According to GGA-PBEsol, TiAl3-type Pd3V (remark: not the ground state) has a N(E) within ~0.2 eV of E_F of 0.833 states/eV per atom, a mean magnitude of the group velocity on the Fermi surface of 2.907 10⁵ m/s, a spin polarisation near the Fermi level of 22.75 % and a largest local spin magnetic moment μ_spin of 0.372 Bohr magnetons.

According to HSE, Pd3Au (Cmmm, orthorhombic) (at 1.5 gigapascals) has a N(E) within ~0.2 eV of E_F of 0.970 states/eV per atom and a mean magnitude of the group velocity on the Fermi surface of 3.648 10⁵ m/s.

At the BEEF-vdW level, MnP-type PdGe (-3.6% (001) biaxial strain) shows a N(E) within ~0.2 eV of E_F of 0.345 states/eV per atom, an energy difference ΔE with respect to the unstrained lattice of 19.68 meV per atom and a mean in-plane stress (negative in compression) of -5.117 GPa.

According to r²SCAN, In4N2AsSb (P-4m2) has a N(E) within ~0.2 eV of E_F of 0.237 states/eV per atom.

At the GGA-PBEsol level, Zn4NaAs3 (R-3m, rhombohedral) (uniaxial [11-20] strain of +0.8%) shows a N(E) within ~0.2 eV of E_F of 0.059 states/eV per atom, an energy difference ΔE with respect to the unstrained lattice of 0.256 meV per atom and a uniaxial stress (+ tensile, − compressive) of 0.641 GPa.

At the r²SCAN level, PbCu7 (Fm-3m, cubic) shows a N(E) within ~0.2 eV of E_F of 0.276 states/eV per atom.

At the GGA-PBEsol level, YNi2B2C (I4/mmm) (+3% shear strain between [001] and [100]) shows a N(E) within ~0.2 eV of E_F of 0.476 states/eV per atom, an energy difference ΔE with respect to the unstrained lattice of 1.858 meV per atom and a shearing stress of 1.878 GPa.

At the DFT-LDA level, Pb2Co2Ca (I4/mmm, tetragonal) shows a N(E) within ~0.2 eV of E_F of 0.641 states/eV per atom.

At the vdW-DF3-opt2 level, ZnCuPdLa (R3m, rhombohedral) shows a N(E) within ~0.2 eV of E_F of 0.611 states/eV per atom and a mean magnitude of the group velocity on the Fermi surface of 4.950 10⁵ m/s.

At the BLYP level, TiWAs2 (Pmc21) shows a N(E) within ~0.2 eV of E_F of 0.407 states/eV per atom.

At the r²SCAN level, Co2B (I4/mcm) (+1% uniaxial strain along [110]) shows a N(E) within ~0.2 eV of E_F of 0.591 states/eV per atom, a spin polarisation near the Fermi level of -66.32 % and a largest local spin magnetic moment μ_spin of 1.473 Bohr magnetons. As measured, unstrained Co2B (I4/mcm) has an ordered moment of 0.81 μB (single crystal, for Co, magnetometry).

According to optB88-vdW, L12 SnNi3 (Pm-3m, cubic) (+0.5% (001) biaxial strain) (remark: doubtful: the average over energy may be far from the value at the Fermi level itself, and can even change the other way) has a N(E) within ~0.2 eV of E_F of 0.736 states/eV per atom.

According to rev-vdW-DF2, AuW3 (Pm-3n, cubic) (remark: doubtful) has a N(E) within ~0.2 eV of E_F of 0.641 states/eV per atom.

According to r²SCAN, Pt5CoFe (R3m, rhombohedral) (uniaxial [0001] strain of +1.5%) has a N(E) within ~0.2 eV of E_F of 0.804 states/eV per atom, a spin polarisation near the Fermi level of -30.30 % and a largest local spin magnetic moment μ_spin of 3.214 Bohr magnetons.

According to WC, Au2YAl (Fm-3m, cubic) has a N(E) within ~0.2 eV of E_F of 0.419 states/eV per atom and a mean magnitude of the group velocity on the Fermi surface of 8.053 10⁵ m/s.

At the HSE level, Mn4N (Pm-3m, cubic) (remark: doubtful) shows a N(E) within ~0.2 eV of E_F of 0.214 states/eV per atom, a spin polarisation near the Fermi level of -7.53 % and a largest local spin magnetic moment μ_spin of 4.125 Bohr magnetons. Measurements on Mn4N (Pm-3m) find an ordered moment of 3.53 μB (ε, for Mn, 300 K, corner site Mn I (0,0,0), neutron diffraction).

According to MS1, NiVGe (P-6m2, hexagonal) (applied [0001]–[1-100] shear of +3%) has a N(E) within ~0.2 eV of E_F of 0.994 states/eV per atom and a mean magnitude of the group velocity on the Fermi surface of 1.947 10⁵ m/s.

According to DFT-LDA, Ga4AlN2As3 (R3m) (at 10 GPa) has a N(E) within ~0.2 eV of E_F of 0.075 states/eV per atom.

At the r²SCAN+D3(BJ) level, Hf2Se3 (C2/m, monoclinic) (cell parameters taken from Hf2S3) shows a N(E) within ~0.2 eV of E_F of 0.375 states/eV per atom.

According to HSE, CuZr2Ti (P4mm, tetragonal) (cell parameters taken from TiMo2Cu) has a N(E) within ~0.2 eV of E_F of 0.824 states/eV per atom and a mean magnitude of the group velocity on the Fermi surface of 4.329 10⁵ m/s.

At the SG4 level, AuScTe2 (R-3m, rhombohedral) shows a N(E) within ~0.2 eV of E_F of 0.204 states/eV per atom and a mean magnitude of the group velocity on the Fermi surface of 4.029 10⁵ m/s.

At the r²SCAN+D3(BJ) level, PtTiSe2Te2 (P3m1, trigonal) shows a N(E) within ~0.2 eV of E_F of 0.292 states/eV per atom.

At the HSE level, Ba3BiAs4 (Immm) (+2.25% uniaxial strain along [001], other dimensions held) (remark: doubtful) shows a N(E) within ~0.2 eV of E_F of 0.207 states/eV per atom.

According to GGA-PBEsol, Hf3Mn5Zn2 (Amm2) (remark: doubtful) has a N(E) within ~0.2 eV of E_F of 1.008 states/eV per atom, a spin polarisation near the Fermi level of 41.65 % and a largest local spin magnetic moment μ_spin of 2.038 Bohr magnetons.